{"formula": "lanthanum yttrium oxide", "sg": "No. 73", "xc": "HSE06", "calculated band-gap energy [eV]": 5.2}
{"formula": "Ba5OS4", "sg": "No. 79", "xc": "HSE06", "calculated band-gap energy [eV]": 3.2}
{"formula": "SiN2", "sg": "No. 205", "xc": "HSE06", "calculated band-gap energy [eV]": 6.8}
{"formula": "LiCaSb (lithium calcium antimonide)", "sg": "No. 216", "xc": "HSE06", "calculated band-gap energy [eV]": 2.1}
{"formula": "silicon phosphide", "sg": "No. 194", "xc": "HSE06", "calculated band-gap energy [eV]": 0.9, "experiment": "SiP (Cmc21): band gap = 1.71 eV"}
{"formula": "spinel magnesium scandium sulfide", "xc": "HSE06", "calculated band-gap energy [eV]": 2.6, "experiment": "band gap = 3.0 eV (powder, 300 K, optical)"}
{"formula": "CaCu6As4 (calcium copper arsenide)", "sg": "No. 139", "xc": "r2SCAN", "calculated band-gap energy [eV]": 0.0}
{"formula": "Ra2CoSi2O7", "sg": "C2/c", "xc": "r2SCAN+U", "calculated band-gap energy [eV]": 3.6}